Relaxed structures from a DFT study of Mn on Zr's site in HfZrO4 (Cmmm)

They can include metastable forms and reference structures, such as a clean host or a free molecule. Learned potentials proposed many of the starting structures, and made any amorphous part.

A periodic cell (Hf12MnO48Zr11, charge +2, atomic moments summing to 1.2 μB), relaxed in r2SCAN with forces of up to 0.36 eV/Å left:
72
Lattice="6.855 -6.8707 0 -6.855 -6.8707 0 0 0 -9.7154" pbc="T T T"
Hf 0.003 -13.729 -9.699
Hf -0.023 -6.866 -9.706
O 2.069 -6.868 -9.711
Hf -3.425 -3.504 -9.71
O 1.358 -3.414 -9.711
O -2.153 -6.893 -9.555
O -4.686 -6.871 -9.51
O -0.013 -12.408 -8.097
Zr 0.005 -10.296 -8.1
O 3.429 -9.027 -8.1
O -3.426 -8.809 -8.099
O 0.014 -8.188 -8.096
Mn -3.427 -6.966 -8.1
Zr 3.429 -6.896 -8.099
O 0.016 -5.537 -8.103
O -3.426 -4.876 -8.1
O 3.429 -4.708 -8.099
Zr -0.002 -3.425 -8.099
O -0.011 -1.317 -8.103
O -2.166 -6.871 -6.688
O -4.7 -6.892 -6.642
O -1.355 -10.285 -6.488
O 1.349 -10.312 -6.479
Hf -6.829 -6.866 -6.494
Hf -0.001 -6.857 -6.501
O 2.073 -6.865 -6.484
O 4.789 -6.868 -6.489
Hf -3.427 -3.504 -6.49
O -1.348 -3.44 -6.482
O 1.354 -3.415 -6.485
Hf 3.426 -3.448 -6.447
O 0.052 -12.417 -4.875
Zr 0.001 -10.298 -4.857
O -3.413 -8.969 -4.861
O 3.428 -9 -4.875
O -0.06 -8.177 -4.882
Zr -3.46 -6.877 -4.885
Zr 3.435 -6.902 -4.86
O -0.058 -5.547 -4.88
O -3.418 -4.789 -4.858
O 3.428 -4.751 -4.875
Zr -0.004 -3.425 -4.857
O 0.049 -1.31 -4.871
O -1.347 -10.327 -3.239
O 1.349 -10.276 -3.247
Hf 3.429 -10.298 -3.243
Hf -6.838 -6.862 -3.238
O -4.751 -6.876 -3.24
O -2.101 -6.876 -3.242
Hf -0.014 -6.862 -3.246
O 2.072 -6.872 -3.246
O 4.786 -6.872 -3.238
O 1.351 -3.456 -3.246
O -1.346 -3.406 -3.237
Hf 3.429 -3.438 -3.243
O 0.061 -12.419 -1.604
Zr 0.008 -10.295 -1.627
O -3.438 -8.97 -1.623
O 3.429 -9 -1.609
O -0.045 -8.18 -1.613
Zr -3.391 -6.877 -1.599
Zr 3.422 -6.902 -1.625
O -0.049 -5.547 -1.608
O -3.434 -4.788 -1.626
O 3.43 -4.75 -1.609
Zr 0.002 -3.427 -1.627
O 0.063 -1.306 -1.602
O -1.35 -10.285 0
O 1.351 -10.311 -0.002
O 4.784 -6.865 0
O -1.345 -3.442 -0.005
Hf 3.432 -3.448 -0.036

A periodic cell (Hf12MnO48Zr11, charge +3), relaxed in r2SCAN with forces of up to 0.20 eV/Å left:
72
Lattice="6.855 -6.8707 0 -6.855 -6.8707 0 0 0 -9.7154" pbc="T T T"
O -1.351 -10.294 -9.713
O 1.357 -10.323 -9.714
Hf 0.035 -6.869 -9.706
O 4.78 -6.872 -9.714
Hf 6.829 -6.87 -9.7
O 1.359 -3.417 -9.714
O -4.678 -6.871 -9.453
O -2.183 -6.87 -9.441
O -0.003 -12.419 -8.096
Zr 0.003 -10.305 -8.099
O 3.429 -9.031 -8.099
O -3.426 -8.767 -8.099
O 0.007 -8.192 -8.105
Mn -3.427 -6.885 -8.098
Zr 3.428 -6.877 -8.099
O 0.007 -5.548 -8.105
O -3.426 -4.962 -8.099
O 3.429 -4.714 -8.1
Zr 0.001 -3.434 -8.1
O -0.003 -1.321 -8.095
O -4.669 -6.87 -6.758
O -2.173 -6.871 -6.743
O -1.356 -10.288 -6.487
O 1.354 -10.317 -6.485
Hf 0.029 -6.87 -6.5
O 2.077 -6.872 -6.486
O 4.777 -6.871 -6.484
Hf 6.821 -6.869 -6.494
O -1.353 -3.452 -6.485
Hf -3.428 -3.447 -6.471
O 1.355 -3.423 -6.487
Hf 3.427 -3.444 -6.463
O 0.071 -12.428 -4.883
Zr 0.002 -10.301 -4.862
O -3.424 -8.952 -4.884
O 3.424 -9.006 -4.873
O -0.072 -8.175 -4.879
Zr -3.408 -6.873 -4.874
Zr 3.428 -6.879 -4.851
O -0.071 -5.565 -4.878
O -3.423 -4.797 -4.881
O 3.424 -4.742 -4.872
Zr 0.002 -3.438 -4.861
O 0.073 -1.312 -4.885
Hf -3.426 -10.299 -3.243
O -1.349 -10.328 -3.243
O 1.351 -10.284 -3.242
Hf -6.838 -6.87 -3.249
O -4.726 -6.873 -3.248
O -2.126 -6.873 -3.233
Hf -0.013 -6.87 -3.237
O 2.073 -6.874 -3.241
O 4.786 -6.874 -3.244
O 1.352 -3.457 -3.242
Hf -3.426 -3.443 -3.242
O -1.348 -3.413 -3.243
O 0.074 -12.436 -1.606
Zr 0.001 -10.31 -1.623
O -3.428 -8.952 -1.6
O 3.434 -9.007 -1.611
O -0.07 -8.182 -1.601
Zr -3.443 -6.873 -1.606
Zr 3.431 -6.88 -1.635
O -0.068 -5.557 -1.602
O -3.429 -4.796 -1.603
O 3.434 -4.742 -1.613
Zr 0.001 -3.43 -1.623
O 0.075 -1.304 -1.606
O 2.081 -6.871 -0.001
Hf -3.424 -3.447 -0.012
O -1.35 -3.446 0.001
Hf 3.431 -3.444 -0.02

A periodic cell (Hf24MnO96Zr23, charge +3), relaxed in r2SCAN with forces of up to 0.11 eV/Å left:
144
Lattice="-13.71 0 0 -6.855 -6.8707 9.7154 -6.855 6.8707 9.7154" pbc="T T T"
Hf -6.808 0.003 0.019
O -4.784 -0.003 0.004
Hf -0.046 0.003 0.022
O -11.513 -0.039 0.302
O -9.058 -0.037 0.331
Mn -10.282 -0.251 1.62
Zr -3.427 -0.01 1.619
O -11.509 -0.039 2.905
O -9.054 -0.039 2.937
O -15.782 -0.003 3.235
Hf -13.759 0.006 3.22
Hf -6.809 0.002 3.217
O -4.781 -0.004 3.237
O -10.282 -2.11 4.811
O -13.639 -1.31 4.819
O -6.93 -1.31 4.821
O -13.648 1.313 4.825
O -6.925 1.311 4.825
O -10.279 2.058 4.828
O -17.137 -2.119 4.867
Zr -17.133 -0.007 4.883
Zr -10.257 -0.017 4.863
O -17.136 2.107 4.86
O -11.601 -0.014 6.412
O -8.957 -0.017 6.425
Hf -17.136 3.442 6.443
Hf -17.137 -3.442 6.48
O -15.056 -3.424 6.472
O -12.361 -3.445 6.478
Hf -10.284 -3.428 6.511
O -8.205 -3.445 6.481
O -5.51 -3.424 6.469
O -15.78 -0.016 6.466
Hf -13.697 0.001 6.465
Hf -6.854 0.002 6.467
O -4.782 -0.014 6.463
O -15.059 3.427 6.477
O -12.364 3.445 6.482
Hf -10.283 3.428 6.474
O -8.2 3.447 6.485
O -5.505 3.425 6.474
O -13.774 -5.558 8.13
O -6.786 -5.56 8.128
O -17.141 -4.812 8.126
O -10.284 -4.764 8.093
Zr -13.714 -3.426 8.102
Zr -6.849 -3.427 8.102
O -17.138 -2.143 8.103
O -10.285 -2.11 8.1
O -13.691 -1.316 8.083
O -6.869 -1.317 8.082
Zr -17.137 -0.074 8.103
Zr -10.292 0.004 8.105
O -13.695 1.32 8.081
O -6.864 1.321 8.083
O -17.137 2.09 8.07
O -10.283 2.102 8.088
Zr -13.71 3.429 8.093
Zr -6.85 3.431 8.093
O -17.139 4.761 8.142
O -10.284 4.752 8.087
O -13.779 5.56 8.134
O -6.78 5.561 8.133
Hf -17.135 3.32 9.643
O -19.22 -3.423 9.714
O -15.055 -3.423 9.713
O -12.364 -3.444 9.715
Hf -10.282 -3.438 9.727
O -8.201 -3.443 9.713
O -18.48 0.005 9.712
O -15.795 0.005 9.711
Hf -13.709 0.002 9.711
O -11.625 0.001 9.706
O -8.942 -0.001 9.702
Hf -6.86 0.001 9.711
O -19.202 3.439 9.73
O -15.07 3.437 9.727
O -12.366 3.437 9.71
Hf -10.282 3.427 9.714
O -8.197 3.439 9.709
O -8.929 6.865 9.717
Hf -17.137 -3.511 9.756
O -20.56 -5.544 11.335
O -13.718 -5.545 11.334
O -17.137 -4.813 11.335
O -10.282 -4.773 11.335
Zr -20.558 -3.411 11.335
Zr -13.718 -3.411 11.335
O -17.138 -2.135 11.335
O -10.283 -2.114 11.335
O -20.571 -1.314 11.335
O -13.704 -1.314 11.335
Zr -17.138 -0.038 11.335
Zr -10.283 0 11.335
O -20.573 1.319 11.335
O -13.703 1.319 11.335
O -17.137 2.136 11.334
O -10.282 2.11 11.335
Zr -20.573 3.418 11.335
Zr -13.702 3.418 11.334
O -10.283 4.759 11.335
O -17.134 4.892 11.334
O -20.574 5.546 11.337
O -13.7 5.545 11.333
Hf -17.138 -3.51 12.914
Hf -10.282 -3.439 12.943
O -19.204 3.436 12.942
O -15.072 3.438 12.94
O -21.911 -3.442 12.955
O -19.221 -3.423 12.957
O -15.055 -3.422 12.955
O -12.364 -3.445 12.956
O -22.65 0 12.963
Hf -20.567 0.001 12.959
O -18.481 0.005 12.958
O -15.795 0.004 12.958
Hf -13.706 0.001 12.958
O -11.623 0.001 12.967
Hf -17.139 3.318 13.026
O -21.909 3.439 12.959
O -12.367 3.438 12.961
Hf -10.284 3.427 12.955
Zr -20.562 -3.425 14.568
Zr -13.716 -3.427 14.568
O -17.137 -2.142 14.567
O -10.281 -2.11 14.57
O -20.584 -1.315 14.587
O -13.696 -1.317 14.586
Zr -17.139 -0.074 14.567
Zr -23.983 0.003 14.565
O -20.581 1.321 14.588
O -13.702 1.321 14.588
O -23.99 2.102 14.582
O -17.138 2.091 14.599
Zr -20.563 3.43 14.577
Zr -13.715 3.43 14.576
Hf -20.578 0.001 16.205
O -18.496 -0.013 16.204
O -15.784 -0.014 16.206
Hf -13.711 0 16.203
O -11.609 -0.014 16.244
O -22.675 -0.014 16.258
Zr -24.019 -0.017 17.809
Zr -17.142 -0.008 17.787

A periodic cell (Hf24MnO96Zr23, charge +1, atomic moments summing to 3.8 μB), relaxed in r2SCAN:
144
Lattice="-13.71 0 0 -6.855 -6.8707 9.7154 -6.855 6.8707 9.7154" pbc="T T T"
Hf -13.687 -0.001 0.019
Hf -6.878 -0.001 0.019
O -4.785 -0.001 0.001
O -2.07 -0.002 0.001
O -11.571 -0.002 0.16
O -8.993 -0.003 0.158
Mn -10.282 -0.007 1.619
Zr -3.427 -0.001 1.619
O -11.571 -0.002 3.079
O -8.994 -0.003 3.079
O -15.78 -0.002 3.238
Hf -13.686 -0.001 3.219
Hf -6.878 -0.001 3.22
O -4.785 0 3.238
O -13.674 -1.322 4.839
O -6.889 -1.321 4.84
Zr -10.281 -0.001 4.782
O -13.674 1.32 4.839
O -6.892 1.32 4.84
O -10.283 -2.099 4.856
O -3.428 -2.114 4.859
Zr -3.427 -0.001 4.851
O -17.137 2.112 4.859
O -10.282 2.097 4.855
O -11.621 0 6.426
O -8.944 -0.002 6.425
Hf -17.138 -3.429 6.481
O -15.056 -3.425 6.475
O -12.364 -3.448 6.479
Hf -10.282 -3.443 6.474
O -8.201 -3.445 6.479
O -5.509 -3.427 6.475
O -15.786 -0.001 6.475
Hf -13.7 -0.001 6.465
Hf -6.865 -0.001 6.465
O -4.778 0 6.475
Hf -17.138 3.427 6.48
O -15.056 3.424 6.475
O -12.364 3.445 6.479
Hf -10.282 3.442 6.473
O -8.201 3.445 6.479
O -5.509 3.424 6.475
O -13.746 -5.551 8.115
O -6.82 -5.551 8.115
O -17.137 -4.773 8.098
O -10.282 -4.758 8.095
Zr -13.714 -3.433 8.097
Zr -6.851 -3.434 8.097
O -17.138 -2.126 8.118
O -10.283 -2.113 8.085
O -13.704 -1.322 8.089
O -6.859 -1.321 8.089
Zr -17.138 -0.002 8.098
Zr -10.282 -0.001 8.062
O -13.705 1.32 8.089
O -6.861 1.321 8.089
O -17.137 2.126 8.12
O -10.282 2.112 8.085
Zr -13.714 3.432 8.097
Zr -6.852 3.432 8.097
O -17.138 4.772 8.098
O -10.283 4.757 8.095
O -13.745 5.549 8.114
O -6.819 5.549 8.114
Hf -17.138 -3.482 9.721
O -19.217 -3.445 9.722
O -15.058 -3.444 9.722
O -12.364 -3.431 9.71
Hf -10.282 -3.431 9.714
O -8.201 -3.429 9.71
O -18.484 0.001 9.721
O -15.791 0 9.721
Hf -13.702 0 9.712
O -11.623 0 9.7
O -8.942 -0.001 9.7
Hf -6.862 -0.001 9.712
O -19.216 3.443 9.722
O -15.059 3.445 9.722
O -12.364 3.428 9.71
Hf -10.282 3.43 9.714
O -8.201 3.429 9.71
Hf -17.137 3.478 9.718
O -20.59 -5.544 11.335
O -13.685 -5.544 11.335
O -17.137 -4.889 11.334
O -10.282 -4.756 11.335
Zr -20.572 -3.432 11.334
Zr -13.703 -3.432 11.334
O -17.138 -2.157 11.335
O -10.283 -2.111 11.335
O -20.571 -1.322 11.334
O -13.703 -1.322 11.335
Zr -17.137 -0.001 11.335
Zr -10.282 -0.001 11.335
O -20.573 1.321 11.335
O -13.704 1.321 11.335
O -10.282 2.11 11.334
O -17.137 2.16 11.334
Zr -20.572 3.43 11.335
Zr -13.702 3.43 11.335
O -10.283 4.754 11.335
O -17.138 4.896 11.335
O -20.59 5.542 11.334
O -13.684 5.542 11.334
Hf -17.137 -3.482 12.948
O -19.216 -3.445 12.947
O -15.059 -3.444 12.947
O -18.484 0.001 12.948
O -15.791 0 12.948
O -19.216 3.443 12.947
O -15.059 3.445 12.947
O -21.911 -3.43 12.959
O -12.364 -3.431 12.959
Hf -10.282 -3.431 12.955
O -22.652 -0.002 12.969
Hf -20.572 -0.001 12.956
Hf -13.702 0 12.957
O -11.623 0 12.968
O -21.911 3.429 12.959
O -12.364 3.428 12.959
Hf -10.283 3.429 12.956
Hf -17.137 3.478 12.952
O -17.137 2.126 14.55
Zr -20.561 -3.433 14.572
Zr -13.713 -3.434 14.572
O -23.993 -2.113 14.584
O -17.138 -2.126 14.551
O -20.57 -1.322 14.58
O -13.704 -1.322 14.58
Zr -23.993 0 14.607
Zr -17.137 -0.002 14.571
O -20.571 1.32 14.58
O -13.706 1.32 14.581
O -23.991 2.112 14.584
Zr -20.561 3.432 14.572
Zr -13.713 3.432 14.573
O -22.654 -0.002 16.243
Hf -20.575 0 16.204
O -18.488 0 16.195
O -15.787 -0.001 16.195
Hf -13.7 0 16.204
O -11.62 -0.001 16.243
Zr -17.137 -0.001 17.818
Zr -23.993 0 17.888

A periodic cell (Hf24MnO96Zr23, charge -1, atomic moments summing to 3.9 μB), relaxed in r2SCAN:
144
Lattice="-13.71 0 0 -6.855 -6.8707 9.7154 -6.855 6.8707 9.7154" pbc="T T T"
Hf -13.674 0 0.018
Hf -6.894 0 0.02
O -4.785 0 0.003
O -2.073 0 0.002
O -11.598 0 0.103
O -8.973 -0.001 0.11
Mn -10.284 -0.001 1.619
Zr -3.428 0 1.619
O -11.593 0 3.129
O -8.968 0 3.136
O -15.781 0 3.236
Hf -13.673 0 3.218
Hf -6.892 0 3.22
O -4.782 0 3.236
O -10.283 -2.111 4.85
O -13.687 -1.322 4.841
O -6.876 -1.322 4.842
Zr -10.281 0 4.757
Zr -3.427 0 4.846
O -13.687 1.322 4.841
O -6.876 1.322 4.842
O -10.283 2.111 4.85
O -3.427 -2.116 4.857
O -3.427 2.115 4.857
O -11.622 0 6.438
O -8.942 0 6.438
Hf -17.137 -3.43 6.493
O -15.054 -3.429 6.477
O -12.366 -3.442 6.477
Hf -10.282 -3.441 6.461
O -8.2 -3.44 6.476
O -5.51 -3.43 6.477
O -15.785 0 6.468
Hf -13.697 0 6.465
Hf -6.866 0 6.465
O -4.779 0 6.468
Hf -17.137 3.43 6.493
O -15.054 3.429 6.477
O -12.366 3.441 6.477
Hf -10.282 3.441 6.461
O -8.2 3.441 6.476
O -5.51 3.43 6.477
O -13.734 -5.549 8.113
O -6.835 -5.549 8.111
O -17.137 -4.76 8.104
O -10.283 -4.755 8.097
Zr -13.711 -3.433 8.099
Zr -6.854 -3.433 8.098
O -17.137 -2.109 8.091
O -10.282 -2.112 8.088
O -13.699 -1.321 8.087
O -6.865 -1.321 8.088
Zr -17.137 0 8.094
Zr -10.282 0 8.055
O -13.699 1.32 8.087
O -6.865 1.32 8.088
O -17.137 2.109 8.092
O -10.282 2.112 8.088
Zr -13.711 3.433 8.099
Zr -6.854 3.433 8.099
O -17.137 4.76 8.104
O -10.283 4.755 8.096
O -13.734 5.549 8.113
O -6.834 5.548 8.111
Hf -17.137 -3.463 9.747
O -19.225 -3.42 9.713
O -15.049 -3.419 9.713
O -12.362 -3.428 9.714
Hf -10.283 -3.432 9.712
O -8.203 -3.428 9.714
O -18.489 0 9.712
O -15.785 0 9.712
Hf -13.704 0 9.711
O -11.623 0 9.703
O -8.941 0 9.703
Hf -6.86 0 9.711
O -19.225 3.419 9.713
O -15.049 3.419 9.713
O -12.362 3.428 9.714
Hf -10.283 3.432 9.712
O -8.203 3.428 9.714
Hf -17.137 3.463 9.746
O -20.585 -5.539 11.334
O -13.69 -5.539 11.335
O -10.282 -4.754 11.335
O -17.137 -4.709 11.334
Zr -20.562 -3.432 11.334
Zr -13.713 -3.432 11.335
O -17.137 -2.097 11.335
O -10.283 -2.11 11.335
O -20.576 -1.32 11.335
O -13.699 -1.319 11.334
Zr -17.137 0 11.334
Zr -10.282 0 11.335
O -20.576 1.319 11.335
O -13.699 1.319 11.334
O -17.137 2.096 11.335
O -10.282 2.11 11.334
Zr -20.562 3.432 11.335
Zr -13.713 3.432 11.335
O -17.138 4.708 11.335
O -10.283 4.754 11.335
O -20.585 5.538 11.334
O -13.69 5.539 11.335
Hf -17.137 -3.464 12.922
Hf -17.137 3.463 12.922
O -21.913 -3.428 12.955
O -19.225 -3.419 12.955
O -15.05 -3.419 12.956
O -12.362 -3.428 12.955
Hf -10.282 -3.432 12.957
O -22.651 0 12.966
Hf -20.571 0 12.958
O -18.49 0 12.957
O -15.785 0 12.957
Hf -13.704 0 12.958
O -11.624 0 12.965
O -21.913 3.428 12.955
O -19.225 3.419 12.955
O -15.05 3.42 12.956
O -12.362 3.428 12.955
Hf -10.282 3.432 12.958
Zr -20.563 -3.433 14.57
Zr -13.711 -3.433 14.57
O -23.993 -2.112 14.581
O -17.138 -2.109 14.577
O -20.575 -1.321 14.582
O -13.699 -1.321 14.581
Zr -23.993 0 14.614
Zr -17.138 0 14.576
O -20.576 1.321 14.582
O -13.7 1.321 14.581
O -23.992 2.112 14.581
O -17.137 2.109 14.577
Zr -20.563 3.433 14.57
Zr -13.711 3.433 14.57
O -22.653 0 16.232
Hf -20.578 0 16.205
O -18.49 0 16.201
O -15.786 0 16.202
Hf -13.699 0 16.204
O -11.623 0 16.232
Zr -17.139 0 17.823
Zr -23.994 0 17.913

A periodic cell (Hf24MnO96Zr23, charge -2, atomic moments summing to 4.8 μB), relaxed in r2SCAN:
144
Lattice="-13.71 0 0 -6.855 -6.8707 9.7154 -6.855 6.8707 9.7154" pbc="T T T"
Hf -13.675 0 0.003
Hf -6.89 0 0.003
O -2.086 0 -0.002
Mn -10.283 0 1.621
Zr -3.428 0 1.619
O -15.796 0 3.24
Hf -13.675 0 3.235
Hf -6.89 0 3.235
O -4.769 0 3.24
O -11.682 0 3.314
O -8.884 0 3.313
Zr -10.282 0 4.773
Zr -3.428 0 4.844
Zr -13.713 -3.433 4.856
Zr -6.852 -3.433 4.856
O -10.283 -2.121 4.863
O -3.428 -2.117 4.857
O -13.74 -1.331 4.866
O -6.826 -1.331 4.865
O -13.74 1.331 4.866
O -6.826 1.331 4.866
O -10.282 2.121 4.863
O -3.427 2.117 4.857
Zr -13.713 3.433 4.856
Zr -6.852 3.433 4.856
Hf -17.137 -3.429 6.495
O -15.055 -3.44 6.481
O -12.365 -3.431 6.473
Hf -10.282 -3.442 6.458
O -8.2 -3.43 6.473
O -5.51 -3.441 6.481
O -15.792 0 6.481
Hf -13.704 0 6.473
O -11.637 0 6.479
O -8.928 0 6.479
Hf -6.862 0 6.472
O -4.773 0 6.481
Hf -17.137 3.429 6.495
O -15.055 3.441 6.481
O -12.365 3.43 6.473
Hf -10.282 3.443 6.458
O -8.2 3.431 6.473
O -5.51 3.44 6.481
O -13.681 -5.54 8.088
O -6.884 -5.54 8.088
O -10.282 -4.754 8.097
O -17.137 -4.75 8.091
Zr -13.707 -3.438 8.097
Zr -6.858 -3.438 8.097
O -17.138 -2.11 8.097
O -10.283 -2.116 8.094
O -13.709 -1.323 8.098
O -6.855 -1.323 8.098
Zr -17.138 0 8.095
Zr -10.283 0 8.059
O -13.71 1.323 8.098
O -6.856 1.323 8.098
O -17.137 2.11 8.097
O -10.282 2.117 8.094
Zr -13.707 3.438 8.097
Zr -6.858 3.438 8.097
O -17.138 4.75 8.091
O -10.283 4.754 8.097
O -13.68 5.54 8.088
O -6.884 5.54 8.088
O -11.624 -6.871 9.714
Hf -17.137 -3.477 9.744
O -19.226 -3.433 9.712
O -15.049 -3.433 9.711
O -12.361 -3.428 9.718
Hf -10.282 -3.435 9.713
O -8.203 -3.427 9.718
O -18.489 0 9.718
O -15.786 0 9.718
Hf -13.707 0 9.715
O -11.626 0 9.712
O -8.939 0 9.712
Hf -6.858 0 9.715
O -19.226 3.433 9.712
O -15.049 3.433 9.711
O -12.361 3.428 9.718
Hf -10.282 3.435 9.713
O -8.203 3.428 9.718
Hf -17.137 3.477 9.744
O -20.582 -5.542 11.334
O -13.693 -5.542 11.334
O -10.282 -4.753 11.334
O -17.137 -4.719 11.334
Zr -20.559 -3.44 11.335
Zr -13.716 -3.441 11.334
O -17.138 -2.103 11.335
O -10.283 -2.11 11.335
O -20.569 -1.323 11.334
O -13.705 -1.323 11.334
Zr -17.137 0 11.334
Zr -10.282 0 11.335
O -20.57 1.323 11.335
O -13.706 1.323 11.334
O -17.137 2.103 11.335
O -10.282 2.11 11.335
Zr -20.559 3.441 11.335
Zr -13.716 3.441 11.334
O -17.138 4.719 11.334
O -10.283 4.753 11.335
O -20.582 5.542 11.334
O -13.693 5.542 11.334
Hf -17.137 -3.477 12.925
Hf -17.137 3.478 12.925
O -21.913 -3.427 12.951
O -19.226 -3.433 12.957
O -15.049 -3.433 12.957
O -12.361 -3.428 12.951
Hf -10.282 -3.435 12.956
O -22.648 0 12.957
Hf -20.568 0 12.954
O -18.489 0 12.951
O -15.786 0 12.951
Hf -13.707 0 12.954
O -11.626 0 12.957
O -21.913 3.428 12.951
O -19.226 3.433 12.958
O -15.049 3.433 12.957
O -12.361 3.427 12.951
Hf -10.283 3.435 12.956
O -23.993 -2.116 14.576
O -17.137 -2.11 14.572
O -20.565 -1.323 14.571
O -13.709 -1.323 14.571
Zr -23.992 0 14.611
Zr -17.137 0 14.574
O -20.566 1.323 14.571
O -13.71 1.323 14.571
O -23.992 2.116 14.576
O -17.137 2.11 14.572
O -22.638 0 16.191
Hf -20.571 0 16.197
O -18.482 0 16.188
O -15.792 0 16.189
Hf -13.703 0 16.197
O -11.636 0 16.19
Zr -17.137 0 17.826
Zr -23.992 0 17.898
O -25.391 0 19.358
O -22.594 0 19.357

A periodic cell (Hf24MnO96Zr23, atomic moments summing to 2.9 μB), relaxed in r2SCAN with forces of up to 0.13 eV/Å left:
144
Lattice="-13.71 0 0 -6.855 -6.8707 9.7154 -6.855 6.8707 9.7154" pbc="T T T"
Hf -13.682 -0.001 0.019
Hf -6.883 -0.001 0.019
O -4.784 -0.001 0.001
O -2.071 -0.001 0.001
O -11.572 -0.003 0.155
O -8.992 -0.003 0.155
Mn -10.283 -0.008 1.619
Zr -3.427 -0.001 1.619
O -11.572 -0.003 3.082
O -8.992 -0.003 3.084
O -15.781 -0.001 3.238
Hf -13.681 -0.001 3.219
Hf -6.883 -0.001 3.219
O -4.784 -0.001 3.238
O -13.676 -1.322 4.841
O -6.888 -1.322 4.842
Zr -10.282 -0.001 4.773
Zr -3.427 -0.001 4.849
O -13.675 1.32 4.841
O -6.89 1.32 4.841
O -10.283 -2.101 4.856
O -3.428 -2.114 4.859
O -10.283 2.1 4.855
O -3.427 2.113 4.859
O -11.62 -0.001 6.425
O -8.945 -0.001 6.425
Hf -17.137 -3.428 6.484
O -15.055 -3.425 6.475
O -12.364 -3.448 6.479
Hf -10.282 -3.444 6.471
O -8.201 -3.447 6.479
O -5.509 -3.425 6.475
O -15.786 0 6.474
Hf -13.698 -0.001 6.465
Hf -6.866 0 6.465
O -4.778 0 6.474
Hf -17.137 3.427 6.483
O -15.056 3.423 6.475
O -12.365 3.446 6.479
Hf -10.282 3.443 6.47
O -8.2 3.446 6.479
O -5.509 3.423 6.475
O -13.745 -5.551 8.113
O -6.821 -5.551 8.113
O -17.137 -4.771 8.098
O -10.282 -4.758 8.095
Zr -13.713 -3.434 8.097
Zr -6.852 -3.434 8.097
O -17.138 -2.125 8.118
O -10.283 -2.113 8.084
O -13.704 -1.321 8.089
O -6.86 -1.321 8.089
Zr -17.137 -0.002 8.096
Zr -10.282 0 8.058
O -13.705 1.32 8.089
O -6.86 1.32 8.089
O -17.137 2.126 8.12
O -10.282 2.111 8.084
Zr -13.714 3.432 8.097
Zr -6.851 3.432 8.097
O -17.137 4.77 8.098
O -10.283 4.757 8.095
O -13.744 5.549 8.112
O -6.821 5.549 8.112
Hf -17.137 -3.49 9.729
O -19.22 -3.443 9.719
O -15.055 -3.442 9.719
O -12.364 -3.43 9.711
Hf -10.282 -3.43 9.712
O -8.201 -3.429 9.71
O -18.484 0.001 9.72
O -15.791 0 9.72
Hf -13.702 0 9.712
O -11.623 0 9.7
O -8.942 -0.001 9.7
Hf -6.863 0 9.712
O -19.219 3.443 9.72
O -15.056 3.443 9.72
O -12.364 3.428 9.711
Hf -10.282 3.428 9.712
O -8.201 3.428 9.71
Hf -17.137 3.486 9.725
O -20.591 -5.545 11.335
O -13.684 -5.545 11.335
O -17.137 -4.878 11.334
O -10.282 -4.754 11.335
Zr -20.57 -3.434 11.335
Zr -13.705 -3.434 11.335
O -17.138 -2.154 11.335
O -10.283 -2.111 11.335
O -20.571 -1.321 11.334
O -13.704 -1.321 11.334
Zr -17.137 0 11.335
Zr -10.282 -0.001 11.335
O -20.571 1.32 11.335
O -13.704 1.32 11.335
O -10.282 2.11 11.335
O -17.137 2.158 11.334
Zr -20.57 3.432 11.335
Zr -13.705 3.432 11.335
O -10.283 4.752 11.335
O -17.138 4.886 11.335
O -20.591 5.543 11.335
O -13.683 5.543 11.335
Hf -17.137 -3.49 12.94
O -18.484 0 12.949
O -15.791 0 12.949
O -19.219 3.442 12.949
O -15.056 3.443 12.949
Hf -17.137 3.486 12.944
O -21.911 -3.429 12.959
O -19.22 -3.443 12.95
O -15.055 -3.442 12.95
O -12.364 -3.43 12.959
Hf -10.283 -3.43 12.957
O -22.652 -0.001 12.969
Hf -20.573 0 12.957
Hf -13.702 0 12.957
O -11.623 -0.001 12.968
O -21.911 3.428 12.959
O -12.364 3.428 12.959
Hf -10.282 3.428 12.958
O -17.137 2.125 14.549
Zr -20.562 -3.433 14.572
Zr -13.713 -3.433 14.572
O -23.993 -2.113 14.585
O -17.137 -2.125 14.552
O -20.57 -1.321 14.58
O -13.704 -1.321 14.58
Zr -23.993 -0.001 14.611
Zr -17.137 -0.002 14.574
O -20.571 1.32 14.58
O -13.704 1.32 14.58
O -23.992 2.111 14.586
Zr -20.561 3.432 14.572
Zr -13.714 3.432 14.572
O -22.655 -0.001 16.244
Hf -20.577 0 16.204
O -18.488 0 16.196
O -15.787 0 16.196
Hf -13.698 0 16.204
O -11.62 -0.001 16.244
Zr -17.138 -0.001 17.82
Zr -23.992 -0.001 17.897
